Calculated properties

r2SCAN+U run on monoclinic Mn23Ni7O40 in C2, monoclinic finished: calculated least direct gap = 0.94 eV
DFT (r2SCAN) run on cubic In2O7Tc2 in Fd-3m, cubic finished: calculated least direct gap = 0.65 eV, calculated band gap with spin-orbit coupling = 0.63 eV
r2SCAN+U run on rhombohedral Li2MnNb2O5 in R3m, rhombohedral finished: calculated least direct gap = 1.26 eV
hybrid DFT (HSE06) run on triclinic O8P2Zn3 in P-1, triclinic finished: calculated least direct gap = 5.59 eV
DFT (r2SCAN) run on LaAlTiO5 in C2/c, no spin finished: calculated least direct gap = 3.61 eV
r2SCAN+rVV10 run on monoclinic InPS2Si in P21/m, monoclinic finished: calculated least direct gap = 0.93 eV
hybrid DFT (HSE06) run on tetragonal BaHfN2 in P4/nmm, tetragonal finished: calculated least direct gap = 2.32 eV; vs experiment: smallest direct gap 2.18 eV (298 K, diffuse reflectance)
hybrid DFT (HSE06) run on rhombohedral BeO6Ta2 in R32, rhombohedral finished: calculated least direct gap = 4.95 eV
hybrid DFT (HSE06) run on rhombohedral Ba6OSSi2 in R-3, rhombohedral finished: calculated least direct gap = 1.05 eV
hybrid DFT (HSE06) run on NiMo2O6 in Pbcn finished: calculated least direct gap = 1.40 eV, density = 5.92 g/cm³
hybrid DFT (HSE06) run on Li2HgTe2 in I-42d finished: calculated least direct gap = 1.71 eV, calculated band gap with spin-orbit coupling = 1.44 eV
DFT (r2SCAN) run on Cu2RhTiO6 in Ibca finished: calculated least direct gap = 0.28 eV
hybrid DFT (HSE06) run on orthorhombic BeLi2O2 in Ibam, orthorhombic finished: calculated least direct gap = 7.54 eV
r2SCAN+U+rVV10 run on rhombohedral FHNiO in R3m, rhombohedral finished: calculated least direct gap = 4.01 eV
hybrid DFT (HSE06) run on Li2RuNbO6 in P2/c finished: calculated least direct gap = 2.51 eV
hybrid DFT (HSE06) run on orthorhombic AsMgPSn in I212121, orthorhombic finished: calculated least direct gap = 1.72 eV